Calculated properties

According to GW (G₀W₀@PBE), MgZrO₃ (magnesium zirconium trioxide) [Amm2] has a calculated Eg^dir of 3.677 eV.
At the PET-MAD-S 1.6 (machine-learned potential) level, Al₄As₂PSb [Pm] (+0.75% uniaxial strain along [001]) (remark: without LO-TO splitting) shows a top zone-centre optical mode of 394 cm⁻¹.
According to r²SCAN, CuNb [R-3m] has an E_form of 0.3 eV/atom.
At the GGA-PBEsol level, LaScO₃ (lanthanum scandium oxide) [C2/m] (-0.5% biaxial strain in the (100) plane) shows a calculated Eg^dir of 3.142 eV. Experiment gives unstrained LaScO3 (Pnma) a band gap of 6.0 eV (onset of optical conductivity).
According to LAK, a sheet of MoSe2 (+1% biaxial strain in its plane) has an electron affinity of 4.2 eV.
At the revPBE level, α-cristobalite silicon(IV) oxide [P4₁2₁2] shows a calculated bandgap energy of 5.7 eV. Experiment gives SiO2 (amorphous, fused silica) a band gap of 9.0 eV (298 K).
According to GGA-PBE, AsB₂In₂N₃ [Cm] (at 2.5 GPa) has a unit cell dimension a of 12.09 Å, a b-axis lattice constant of 3.332 Å, a length of lattice vector c of 5.570 Å, a theoretical density of 6.015 g/cm3, a mean nearest-neighbour distance of 1.750 Å and a shortest bond length from As to its first coordination sphere of 2.126 Å.
At the WC level, rock-salt lead monoselenide [Fm-3m] shows a calculated bandgap energy of 0.3 eV. When PbSe (Fm-3m) is measured, the band gap is 0.26 eV (295 K, optical absorption edge).
According to SevenNet-l3i5 (machine-learned potential), Bi₂O₆RuV [P4/mmm] (at 4 GPa) has a volume per atom of 12 Å³/atom.
According to GGA-PBEsol, AlTc₂ [I4/mmm] (-2.25% uniaxial strain along [001]) has a unit cell dimension a of 2.976 Å, a length of lattice vector c of 9.256 Å, a theoretical density of 9.024 g/cm3, a mean nearest-neighbour distance of 2.595 Å, a shortest bond length from Tc to its first coordination sphere of 2.581 Å and a maximum first-shell bond length around technetium of 3.134 Å. As measured, unstrained AlTc2 (I4/mmm) has a density of 8.895 g/cm³ (X-ray). As measured, unstrained AlTc2 (MoSi2 type, I4/mmm) has a = 2.98, c = 9.5 Å.
According to HSEsol, CaO₆SrTa₂ [Imm2] has a calculated bandgap energy of 0.0 eV.
At the PET-OMat-S (machine-learned potential) level, FeGe₂LaPd [F222] shows a VRH shear modulus G of 38.89 GPa, an aggregate Young's modulus Y (VRH) of 101.1 GPa, a Poisson's ratio (Voigt–Reuss–Hill average) of 0.300, a polycrystalline longitudinal sound velocity of 4.185 km/s, a polycrystalline transverse sound velocity of 2.236 km/s and a Debye temperature from elastic constants of 278.4 K.